Simulation summary

rhombohedral graphite (C) [R-3m], started as R-3m (form 1)
functional: DFT (LDA)
volume: 8.3 Å³ per atom
expt.: volume = 8.74 Å³/atom (diffraction)

Cd<sub>2</sub>SSe [R3m], under biaxial strain of +0.5% in the (0001) plane
functional: SevenNet-0+D3(BJ) (machine-learned potential)
remark: without LO-TO splitting
highest-frequency Γ mode without LO–TO splitting: 255 cm⁻¹

K<sub>2</sub>S<sub>2</sub>O<sub>4</sub>ClF [Pm], -2% [100] uniaxial strain
functional: DFT-PBEsol
ΔE vs. the undeformed cell: 1.080 meV atom⁻¹
σ<sub>uniaxial</sub> (tensile > 0): -0.722 GPa

Ge<sub>2</sub>SbAsTe<sub>5</sub> [P3m1], under biaxial strain of +0.75% in the (0001) plane
functional: rev-vdW-DF2
ΔE vs. the undeformed cell: 0.814 meV atom⁻¹
mean biaxial stress (tension positive): 0.607 GPa